DFT results

MACE-MPA-0 (machine-learned potential) run on BaPbNb₂O₆ in #123 finished: GH = 56.63 GPa, VRH Young's modulus = 152.7 GPa, c11 = 285.8 GPa, c12 = 110.3 GPa, c13 = 114.4 GPa, c33 = 257.9 GPa
SevenNet-0 (machine-learned potential) run on Li₂VNbO₆ in #225 finished: cell volume per atom = 11.6 Å3/atom
HSE06@PBE run on InAlAs2 in P3m1, +2.4% uniaxial strain along [0001] finished: theoretical minimum direct band gap = 0.927 eV
DFT-PBEsol run on Rb2PbCdCl6 in P4/mmm finished: cell volume per atom = 31.6 Å3/atom
DFT (r2SCAN) run on SnO₂ in #180 finished: lowest ω_opt(Γ) (< 0 if imaginary) = -90.42 cm-1, average high-frequency dielectric constant = 2.767, zero-frequency electronic refractive index (directional average) = 1.663, extraordinary minus ordinary refractive index = 0.017 [experimental value: SnO2 (P42/mnm): electronic permittivity 4.05 (average over crystal directions); SnO2 (cassiterite (tetragonal), P42/mnm): size of the birefringence 0.096; SnO2 (cassiterite, P42/mnm): refractive index 2.029 (single crystal, at 589 nm, mean of the principal indices)]
rev-vdW-DF2 run on B₂NP in #187 finished: calculated density = 2.251 g/cm³, mean distance to the closest neighbouring atom = 1.686 Å, length of lattice vector a = 2.919 Å, lattice parameter c = 6.656 Å, average distance from the P site to its 3 nearest neighbors = 1.686 Å
DFT (LDA) run on CoIr2 in P-3m1, +2% biaxial strain in the (0001) plane finished: density of states N(E) averaged over approximately EF ± 0.2 eV = 1.171 states/eV per atom, Fermi-surface average of vF = 4.408 10⁵ m/s, spin polarization near EF = -15.35 %, highest spin moment of any atom = 1.341 Bohr magnetons
DFT-PBE run on ZnSnO₃ in #161, +3% (0001) biaxial strain, out-of-plane dimension fixed finished: mean distance to the closest neighbouring atom = 2.076 Å, shortest Sn–X distance (X in the first shell) = 2.119 Å, longest Sn bond length in the first coordination shell = 2.169 Å